intermetallic RhPtAgAl [No. 216], 5 GPa
functional: r2SCAN+SOC
calculated bandgap energy: 0.00 eV

MgCdGe2As4 [No. 1]
functional: PBEsol
formation energy per atom: -0.14 eV per atom

intermetallic UPtSn [No. 189], +1.5% [1-100] uniaxial strain
functional: r²SCAN
cell volume per atom: 22.7 A^3/atom
measured: unstrained UPtSn (F-43m): volume 24.14 Å³/atom (diffraction)

K3AlF6 [Fm-3m], started as Fm-3m
functional: evGW0@r2SCAN
calculated direct gap E_g,dir: 11.13 eV

Cl3F [No. 36]
functional: HSE06+D3
cell volume per atom: 28.6 A^3/atom

lead magnesium zinc selenide (PbMgZnSe3) [No. 156]
functional: HSE06
calculated bandgap energy: 1.80 eV

CaIn2GeO6 [No. 148], 20% unlike-species pairs, R-3 ordering
functional: PBEsol
total energy with respect to the R-3 configuration with 40% unlike-atom pairs: 6.675 meV/atom

Bi3SbV4O16 [No. 3], under biaxial strain of +1.6% in the (100) plane, other dimensions fixed
functional: revM06
calculated bandgap energy: 4.95 eV

intermetallic Nb7Cr [No. 139]
functional: PET-OMat-S (machine-learned potential)
second-order elastic constant C11: 178.0 GPa
second-order elastic constant C12: 194.0 GPa
second-order elastic constant C13: 145.6 GPa
second-order elastic constant C33: 225.4 GPa
second-order elastic constant C44: -7.72 GPa

intermetallic Mg6NiGa2 [No. 189]
functional: MS2
remark: doubtful
density of states N(E) averaged over approximately E_F ± 0.2 eV: 0.366 states/eV per atom

intermetallic RuNiAl2 [No. 123]
functional: r²SCAN
cell volume per atom: 12.6 A^3/atom

palladium platinum silver oxide (PdPt2AgO6) [No. 65], (001) in-plane biaxial strain of +2.4%
functional: AM05
density of states N(E) averaged over approximately E_F ± 0.2 eV: 0.392 states/eV per atom
energy difference ΔE with respect to the unstrained lattice: 14.10 meV/atom
average in-plane stress (tensile positive): 7.876 GPa

UAl3 [Pm-3m], +1.5% uniaxial strain along [001]
functional: PBEsol+SOC
remark: not the ground state
density of states N(E) averaged over approximately E_F ± 0.2 eV: 1.611 states/eV per atom
highest spin magnetic moment among all atomic sites: 1.485 Bohr magnetons
maximum absolute site-resolved orbital moment m_orb: 1.582 Bohr magnetons

rock-salt erbium monophosphide, (110) in-plane biaxial strain of +1.2%
functional: WC
remark: not the ground state; doubtful: the run may have ended in a false, metastable or unconverged electronic or spin state
density of states N(E) averaged over approximately E_F ± 0.2 eV: 8.418 states/eV per atom
average Fermi velocity: 0.355 10⁵ m/s
spin polarization near the Fermi level: -95.91 %
highest spin magnetic moment among all atomic sites: 2.672 Bohr magnetons
measured: unstrained ErP (Fm-3m): ordered moment 5.7 μB (for Er)

hafnium nickel germanide (Hf4Ni7Ge6) [No. 229], 2.5 GPa
functional: r²SCAN
density of states N(E) averaged over approximately E_F ± 0.4 eV: 0.718 states/eV per atom

TiSnTaS6 [P3m1], -1% uniaxial strain along [11-20]
functional: rVV10
density of states N(E) averaged over approximately E_F ± 0.2 eV: 0.329 states/eV per atom
energy difference ΔE with respect to the unstrained lattice: 0.823 meV/atom
uniaxial stress σ (positive in tension): -1.287 GPa

intermetallic Fe9Co2Ni [No. 123]
functional: PBEsol
Hill shear modulus: 99.76 GPa
modulus of elasticity (Hill average): 258.4 GPa
second-order elastic constant C11: 356.9 GPa
second-order elastic constant C12: 92.26 GPa
second-order elastic constant C13: 173.5 GPa
second-order elastic constant C33: 302.9 GPa

Cd3Hg2S5 [Imm2]
functional: r²SCAN
hole conductivity effective mass (directional harmonic mean): 0.244 m_0
Hill shear modulus: 16.03 GPa
modulus of elasticity (Hill average): 44.15 GPa
Poisson's ratio (Hill): 0.377
polycrystalline longitudinal sound velocity: 3.745 km/s

HfZr3Ti4Ge4 [Amm2], -2.4% biaxial strain in the (010) plane
functional: PBEsol
density of states N(E) averaged over approximately E_F ± 0.4 eV: 0.882 states/eV per atom
energy difference ΔE with respect to the unstrained lattice: 21.29 meV/atom
average in-plane stress (tensile positive): -8.208 GPa

niobium(II) sulfide [No. 225]
functional: r²SCAN
incompressibility: 168 GPa

Ca2GeSe4 [P21/m]
functional: r²SCAN
remark: doubtful
electron effective mass: 0.69 m_0

AsNO2F6 [No. 12], 1 GPa
functional: vdW-DF-cx
cell volume per atom: 11.6 A^3/atom

C24H12B2N4S4 [No. 2], 0.5 GPa
functional: rVV10
cell volume per atom: 11.7 A^3/atom
measured: C24H12B2N4S4 (P-1) at ambient pressure: volume 12.65 Å³/atom (173 K, diffraction)

intermetallic AgZn5 [No. 65], (001) in-plane biaxial strain of +1.2%
functional: r²SCAN
density of states N(E) averaged over approximately E_F ± 0.2 eV: 0.273 states/eV per atom
average in-plane stress (tensile positive): 1.484 GPa

Sn2Ge2SeTe3 [No. 6], -0.8% [010] uniaxial strain
functional: rev-vdW-DF2
cell volume per atom: 28.9 A^3/atom

TiVMn2S8 [P-1], P-1 order with 67% unlike pairs
functional: HSE06
total magnetic moment per atom: 0.58 μB/atom

CBr4 [C2/c], at 8 GPa
functional: revTPSS
hole conductivity effective mass (directional harmonic mean): 1.766 m_0

NaIn4I5 [R-3m], +2.4% biaxial strain in the (0001) plane
functional: HLE17
calculated bandgap energy: 2.67 eV

zinc monoselenide [No. 194]
functional: LDA+SOC
density of states N(E) averaged over approximately E_F ± 0.2 eV: 0.170 states/eV per atom
average Fermi velocity: 3.449 10⁵ m/s

Te2O2SeS [No. 6]
functional: TASK
electron effective mass: 0.31 m_0

CsLaGe2O6 [No. 123]
functional: HSE06
calculated bandgap energy: 1.02 eV

silver thallium vanadium fluoride (AgTlVF6) [No. 216], (111) in-plane biaxial strain of -3%
functional: PBEsol
spin polarization near the Fermi level: 100 %
highest spin magnetic moment among all atomic sites: 0.967 Bohr magnetons
energy difference ΔE with respect to the unstrained lattice: 2.526 meV/atom
average in-plane stress (tensile positive): -0.691 GPa